Computed values

When a (0 0 1) slab of CuCsTe (space group P4/nmm) is calculated with r2SCAN+rVV10, the IE (semilocal DFT) is 1.21 eV and the E_vac − E_CBM (semilocal DFT) is 0.81 eV.
When Rh6Pd30Te23 (space group P1) is calculated with r2SCAN, the atomic volume is 21.4 Å3/atom.
When Y4AlN3 (space group P63/mmc) is calculated with r2SCAN+rVV10, the net magnetization is 0.00 μB/atom.
We ran r2SCAN+U on Ba3PdV4P8O32 (space group P1) (remark: the magnetic order is undecided) and found that its maximum atomic magnetic moment μ_max is 0.82 μ_B, its magnetisation μ_0M is 0.07 T and its energy of the lowest non-ferromagnetic order relative to the ferromagnetic state is 0.0 meV per magnetic atom.
We ran r2SCAN+rVV10 on Al2RbCs2AsSe3 (space group P212121) and found that its shear modulus is 10 GPa and its tensile modulus is 26 GPa.
We ran r2SCAN+U on Mg5Ni3Ta4O18 (space group P3) and found that its atomic volume is 10.7 Å3/atom.
When TaW10Mo3As (space group P4mm) is calculated with r2SCAN, the degree of flatness of the equilibrium particle shape is 10.28, the dominant facet family's share of the equilibrium crystal shape (ECS) area is 84 %, the area-averaged γ of the equilibrium crystal shape (ECS) is 0.74 J/m^2 and the equilibrium morphology sphericity is 0.43.
We ran r2SCAN on the (20-1) surface of MgBe2(PO4)2 (space group P21/c) and found that its E_surf is 0.55 J/m^2.
When a (1 0 0) slab of La3PbSb4Se4S8 (space group P1) is calculated with r2SCAN, the adsorption energy of intact H2O (r²SCAN) is -0.86 eV.
When a (21-31) slab of Al3CrZr2 (space group R-3m) is calculated with r2SCAN, the work function Φ is 3.80 eV.
We ran r2SCAN on ordered CdTe0.5S0.5 (space group Pmc21) and found that its shear modulus is 15 GPa and its tensile modulus is 42 GPa.
We ran r2SCAN on LiNaO (space group P63/mmc) and found that its net magnetization is 0.00 μB/atom.
When AlCdAg2CsS4 (space group P2/c) is calculated with r2SCAN+rVV10, the heat of formation is -0.83 eV/atom.
We ran r2SCAN on a neutral Mg vacancy in Mg2NiIr2Ga (space group Cmcm) (Mg-rich) and found that its formation enthalpy is 2.51 eV.
We ran r2SCAN on TaMgBiO6 (space group P-421m) (element: O) and found that its formation energy of a surface O vacancy is -0.78 eV.
When Hf2TiO6 (space group P21/c) is calculated with derived from HSE06, and from the study of self-trapping (r2SCAN, with the carrier's self-interaction removed), with any spin-orbit correction, the theoretical electron polaron level relative to the valence band maximum, with any spin-orbit correction to E_g is 3.15 eV.
When ordered Ba0.5Sr0.5Hf0.25Zr0.75O3 (space group P21/c) is calculated with r2SCAN, the crystal density is 6.34 g/cm^3, the energy relative to the most stable decomposition products is 8 meV atom⁻¹ and the cohesive energy (E_coh) is 6.86 eV/atom.
We ran r2SCAN on NbCuSi (space group P4/nmm) and found that its atomic volume is 13.9 Å3/atom.
We ran r2SCAN on a (0 0 1) slab of Ga4ZrLu (space group I-4m2) (remark: on the Lu side of (001), next to Ga and Lu) and found that its r2SCAN activation energy for dissociation of adsorbed N2 is 0.42 eV and its adsorption energy ΔE_ads of N2 dissociated into neighboring fragments, calculated with r2SCAN is -2.37 eV.
We ran r2SCAN on a (2 1 1) slab of BeOsSi (space group I4mm) (remark: may be polar) and found that its E_surf is 2.64 J/m^2.
When RbCu2TaS4 (space group C2/m) is calculated with r2SCAN, the theoretical E_gap is 0.00 eV.
When SnIr2Te (space group P-6m2) is calculated with r2SCAN, the net magnetization is 0.00 μB/atom.
We ran r2SCAN on Nb2TiYS6 (space group P6322) and found that its shear modulus is 54 GPa and its tensile modulus is 133 GPa.
We ran r2SCAN+rVV10 on Na2GeSe3 (space group P21/c) and found that its K_0 is 20 GPa.
We ran r2SCAN on orthoenstatite MgSiO3 and found that its crystal density is 3.21 g/cm^3, its energy relative to the most stable decomposition products is -6 meV atom⁻¹ and its cohesive energy (E_coh) is 6.05 eV/atom. Experimentally, it has a density of 3.2 g/cm³ (enstatite, 298 K).
We ran r2SCAN on TlMo6B6 (space group P-4m2) and found that its crystal density is 9.32 g/cm^3, its energy relative to the most stable decomposition products is 67 meV atom⁻¹, its cohesive energy (E_coh) is 6.03 eV/atom and its electronic DOS g(E_F) is 0.31 per eV per atom.
When a (0 0 1) slab of NbZrGe (space group P4/nmm) is calculated with RPBE, the RPBE ΔE_ads(*C) is 2.16 eV.
When beta-CdP2 is calculated with r2SCAN+rVV10, the atomic volume is 23.1 Å3/atom. When it is measured, the volume is 23.04 Å³/atom (diffraction).
We ran an optimally tuned hybrid (PBE-based) on Be4CdTe5 (space group P21) and found that its tuned short-range Hartree–Fock exchange fraction is 34.9 % and its spread of the WF selected for tuning is 3.24 Å².
We ran r2SCAN+U on Fe2MoO6 (space group P42/mnm) and found that its heat of formation is -1.75 eV/atom.
When the (212) surface of W2NiRu (space group P4/mmm) (no spin) is calculated with r2SCAN, the E_surf is 3.18 J/m^2.
When SnZr4C3 (space group P63/mmc) is calculated with r2SCAN, the crystal density is 6.92 g/cm^3, the energy relative to the most stable decomposition products is -1 meV atom⁻¹, the cohesive energy (E_coh) is 7.07 eV/atom and the electronic DOS g(E_F) is 0.29 per eV per atom.